Calculated properties

Calculations on CaCu5-type LaNi5 in P6/mmm (double counting: fixed, bands: r2scan, kelvin: 600) with r²SCAN+DMFT at 600 K with a fixed double counting yield a magnetic ions' share of the states at the poorer edge of the gap by DMFT, taken as 0 if there is no gap or a wide band sets it of 0.00 %.
Experimentally, InBiO3 (Pna21) has a volume of 13.99 Å³/atom (diffraction). Calculations on perovskite InBiO$_{3}$ in Pna2$_{1}$ with r2SCAN meta-GGA yield a volume of 14.2 Å³/atom.
Calculations on Sc$_{4}$Sr$_{3}$O$_{9}$ in R3 with r2SCAN meta-GGA yield a volume of 13.7 Å³/atom.
In experiments on InSe (P63/mmc), the band gap is 1.28 eV. With DD-RSH-CAM with spin-orbit coupling, we obtain for beta-InSe a computed band gap of 1.51 eV.
Calculations on Na3Ni2O5 in P-1 with r²SCAN+U yield a volume of 9.9 Å³/atom.
With G0W0 with spin-orbit coupling, we obtain for InAsSe$_{3}$ in Cmc2$_{1}$ a computed band gap of 1.03 eV.
Calculations on L12 Fe3Ga in Pm-3m (double counting: fixed, bands: pbesol, kelvin: 600) with PBEsol+DMFT at 600 K with a fixed double counting, paramagnetic yield a paramagnet's gap by DMFT of 0.0 eV, a paramagnet's largest lasting local moment along one axis by DMFT of 1.74 μB and a largest instantaneous local moment along one axis by DMFT of 2.31 μB.
With HSE06 hybrid DFT, we obtain for IrCoCa$_{2}$O$_{6}$ in P2$_{1}$/c a volume of 11.5 Å³/atom.
With r2SCAN meta-GGA, we obtain for SnTi$_{3}$O in Cmcm a formation energy of -1.31 eV/atom.
With spin-polarised G0W0@HSE06 (with r²SCAN+U's spin-orbit coupling added), we obtain for NiRb$_{2}$O$_{2}$ in I4/mmm a splitting of the conduction edge between the spins by G0W0 from HSE06 with spin-orbit coupling of 0.00 eV, a band gap by G0W0 from HSE06 with spin-orbit coupling of 5.70 eV and a margin from the conduction edge up to the lowest empty d level by G0W0 from HSE06 with spin-orbit coupling of 0.00 eV.
Calculations on Na4RuO4 in P-1 (double counting: following, bands: r2scan, kelvin: 600) with r²SCAN+DMFT at 600 K, paramagnetic yield a paramagnet's largest lasting local moment along one axis by DMFT of 1.59 μB and a largest instantaneous local moment along one axis by DMFT of 2.02 μB.
With r2SCAN meta-GGA, we obtain for BaLiH$_{3}$ in Pm$\bar{3}$m a volume of 12.8 Å³/atom.